| Formula | Symmetry | Case | Method | Result | experimental value |
|---|---|---|---|---|---|
| hexagonal SnRbIO$_{6}$ | P6$_{3}$22, hexagonal | - | hybrid DFT (HSE06) | net magnetization 0.0 Bohr magnetons per atom | - |
| monoclinic WHfO$_{4}$ | P2/c, monoclinic | - | DFT (r2SCAN) | highest magnetic moment on any atom 0.76 Bohr magnetons; saturation magnetic polarisation J$_{s}$ 0.00 T; E(lowest non-FM order) − E(FM) -30 meV per magnetic atom | - |
| wurtzite InAs | - | - | r2SCAN+rVV10 | formation energy from the elements -0.4 eV atom⁻¹ | InAs (ZnS type, F-43m): formation enthalpy = -57.7 kJ/mol (298 K) |
| monoclinic In$_{2}$Ag$_{2}$Se$_{3}$S | C2, monoclinic | (11$\bar{1}$) surface | r2SCAN+rVV10 | surface energy σ 0.5 J m-2 | - |
| orthorhombic Zn$_{3}$Fe$_{5}$ | Cmmm, orthorhombic | - | DFT (r2SCAN) | formation energy from the elements 0.0 eV atom⁻¹ | - |
| orthorhombic GaTi$_{2}$Si$_{3}$ | Amm2, orthorhombic | - | DFT (r2SCAN) | net magnetization 0.0 Bohr magnetons per atom | - |
| orthorhombic SnTl$_{2}$Li$_{2}$Te$_{4}$ | Fmm2, orthorhombic | - | r2SCAN+rVV10 | G 14 GPa; Young's modulus (Y) 35 GPa | - |
| V3Zn3N | Fd-3m | (110) surface | DFT (r2SCAN) | surface energy σ 2.2 J m-2 | - |
| tetragonal W$_{3}$B$_{2}$ | P4/mbm, tetragonal | - | the RPA on the rivals' mixture (on r2SCAN's orbitals) | RPA energy relative to competing phases 36 meV per atom | - |
| hexagonal Mo$_{3}$GaTe$_{3}$ | P6$_{3}$/m, hexagonal | - | r2SCAN+rVV10 | net magnetization 0.0 Bohr magnetons per atom | - |
| monoclinic Zn$_{2}$Ba$_{2}$P$_{3}$ | C2/m, monoclinic | N interstitial defect | r2SCAN+rVV10 | binding energy for single-N insertion 0.14 eV; relaxation volume of one N interstitial 28.4 Å³; Δμ$_{tot}$ of the cell upon incorporation of a single N atom 1 Bohr magnetons | - |
| monoclinic Zn$_{16}$PbSi$_{7}$O$_{40}$ | Cm, monoclinic | - | DFT (r2SCAN) | G 28 GPa; Young's modulus (Y) 77 GPa | - |
| Rb3YV2O8 | P-3m1 | - | DFT (r2SCAN) | V/N 17 Å^3/atom | - |
| Fe7Al | I4/mmm | (114) surface | DFT (r2SCAN) | surface energy σ 2.4 J m-2 | - |
| Nowotny–Juza ZnLiN | - | - | hybrid DFT (HSE06) | calculated smallest direct gap 1.89 eV; density ρ 4.97 g/cm³; energy relative to competing phases -73 meV per atom | band gap = 1.98 eV (photoacoustic spectroscopy), density = 4.61 g/cm³ (antifluorite type) |
| triclinic V$_{8}$O$_{15}$ | P$\bar{1}$, triclinic | - | r2SCAN+U | compression modulus 208 GPa | - |